Simulation summary

| compound | symmetry | case | measured | method | remark | calculated VBM–CBM gap [eV] |
|---|---|---|---|---|---|---|
| Ta<sub>2</sub>Nb<sub>4</sub>FeIr | Pm | - | - | HSE06 hybrid DFT | - | 0.00 |
| delafossite LaCuO<sub>2</sub> | R-3m | -1.6% biaxial strain in the (10-10) plane | - | DD-r2SCANH+SOC | - | 4.33 |
| lanthanum monogermanide | P6<sub>3</sub>/mmc | started as NiAs type | LaGe (Pnma): band gap = 0 eV (a metal, no gap) | BEEF-vdW | - | 0.00 |
| beta1-Cu<sub>3</sub>Al | Fm-3m | -1.5% biaxial strain in the (110) plane | - | r2SCAN meta-GGA | - | 0.00 |
| CdHgZn<sub>2</sub>S<sub>4</sub> | Aem2 | - | - | HSE06 hybrid DFT | - | 2.09 |
| Ti<sub>2</sub>Re<sub>2</sub>S<sub>7</sub>Te | Pm | on the lattice of W2Re2S7Te | - | r2SCAN+rVV10 | - | 0.00 |
| TiCo6Ge6 | P6/mmm | -2.25% uniaxial strain along [0001] | - | vdW-DF | - | 0.00 |
| SrMnZn<sub>3</sub> | Pm-3m | - | - | DFT-LDA | not the ground state | 0.00 |
| Zr2TiCN2 | P3m1 | +2.4% shear strain between [0001] and [1-100] | - | PBEsol+DMFT | - | 0.00 |
| tungsten trisulfide | Pm-3m | -0.5% uniaxial strain along [111] | - | HSE06 hybrid DFT | - | 0.00 |
| BaSP2O8 | C2/m | - | - | r2SCAN meta-GGA | - | 2.68 |
| Sc<sub>2</sub>AuGa<sub>3</sub> | P3m1 | - | - | DFT-LDA | - | 0.00 |